DFT results

Calculations on TiNiSi2 (space group P4/nmm) with r²SCAN yield a lattice constant a of 3.575 Å, a lattice constant c of 8.281 Å, a density of 5.106 g/cm³ and a mean distance to the nearest neighbour of 2.440 Å.
Calculations on L12 TiPd3 (-0.75% equibiaxial strain in (111)) with r²SCAN yield a lattice constant a of 3.880 Å, a density of 10.44 g/cm³, a mean distance to the nearest neighbour of 2.732 Å, a shortest distance from Pd to its first shell of neighbours of 2.732 Å, a longest distance from Pd to its first shell of neighbours of 2.755 Å and a strain normal to the (111) plane of 0.506 %. As measured, unstrained TiPd3 (Pm-3m) has a = 3.82 Å (diffraction).